r2SCAN+rVV10 predicts that Cs<sub>3</sub>Ag<sub>2</sub>O<sub>4</sub> [Cmcm, no. 63] has a V/N of 22.1 Å3/atom. r2SCAN+rVV10 predicts that Sn<sub>2</sub>SiS<sub>4</sub> [P2<sub>1</sub>/c, no. 14] has a V/N of 24.4 Å3/atom. r2SCAN meta-GGA predicts that Y<sub>4</sub>Bi<sub>2</sub>F [I4/mmm, no. 139] has a V/N of 26.5 Å3/atom. r2SCAN meta-GGA predicts that NaBa2NpO6 [Fm-3m] has a V/N of 15.7 Å3/atom. r2SCAN+rVV10 gives BaCu<sub>6</sub>SiP [P4mm, no. 99] a V/N of 16.1 Å3/atom. r2SCAN meta-GGA gives Nb<sub>2</sub>FeSi<sub>2</sub> [P4/mbm, no. 127] a V/N of 14.7 Å3/atom. r2SCAN meta-GGA gives Cs<sub>2</sub>CuF<sub>4</sub> [Cmce, no. 64] a V/N of 19.5 Å3/atom. r2SCAN meta-GGA gives Ti<sub>3</sub>HgN [Pm-3m, no. 221] a V/N of 14.4 Å3/atom. r2SCAN meta-GGA gives LaCo2GeC [Cmcm] a V/N of 14.8 Å3/atom. r2SCAN+rVV10 gives Mn<sub>7</sub>Zr<sub>2</sub>S<sub>11</sub> [C2/m, no. 12] a V/N of 18.9 Å3/atom. r2SCAN meta-GGA predicts that TiMn<sub>6</sub>Sn<sub>4</sub>As<sub>2</sub> [P6/mmm, no. 191] has a V/N of 18.1 Å3/atom. r2SCAN meta-GGA predicts that CaCoSi<sub>3</sub> [I4mm, no. 107] has a V/N of 15.7 Å3/atom. r2SCAN+U predicts that Sr<sub>2</sub>NiIrO<sub>6</sub> [P2<sub>1</sub>/c, no. 14] has a V/N of 12.2 Å3/atom. r2SCAN meta-GGA gives platinum(IV) oxide [C2/m, no. 12] a V/N of 11.2 Å3/atom. r2SCAN meta-GGA predicts that K2Cu9S6 [P-31m] has a V/N of 24.6 Å3/atom. r2SCAN meta-GGA gives CsCuTe2 [Pmmm] a V/N of 39.4 Å3/atom. r2SCAN+U+rVV10 gives Fe2O3 [Cmc21] a V/N of 15.6 Å3/atom. Measurements on Fe2O3 (R-3c) find a volume of 10.06 Å³/atom (diffraction). r2SCAN meta-GGA gives terbium oxysulfide [P-3m1, no. 164] a V/N of 16.6 Å3/atom. r2SCAN meta-GGA predicts that Ho<sub>2</sub>Hg [Pnma, no. 62] has a V/N of 26.7 Å3/atom. r2SCAN+rVV10 gives uranium(VI) oxide [Cmcm, no. 63] a V/N of 19.7 Å3/atom. In experiments on UO3 (Pm-3m), the volume is 18.06 Å³/atom (diffraction). HSE06 hybrid DFT predicts that Ba<sub>3</sub>NF<sub>3</sub> [Pm-3m, no. 221] has a V/N of 24.0 Å3/atom. HSE06 hybrid DFT predicts that LuAM [P2<sub>1</sub>/c, no. 14] has a V/N of 13.0 Å3/atom. r2SCAN meta-GGA gives Au3In5Sb [Imm2] a V/N of 24.2 Å3/atom. r2SCAN+rVV10 predicts that Mn<sub>2</sub>SnS<sub>4</sub> [Cmmm, no. 65] has a V/N of 19.8 Å3/atom.